Calculated properties

As measured, GaAs (F-43m) has a shear modulus of 46.6 GPa. As measured, GaAs (zincblende, F-43m) has a Young's modulus of 120.4 GPa (isotropic polycrystal average). GFN1-xTB (tight binding) predicts that gallium monoarsenide (GaAs) (space group P6₃/mmc) has a G_Hill of 15.54 GPa, a polycrystalline Young's modulus (Hill) of 43.18 GPa and an energy difference ΔE with respect to the zincblende phase of 256.0 meV per atom.
SevenNet-0+D3(BJ) (machine-learned potential) gives BaMgO₈Si₂Sr₂ (space group P3̄m1) a formation energy of -3.13 eV/atom.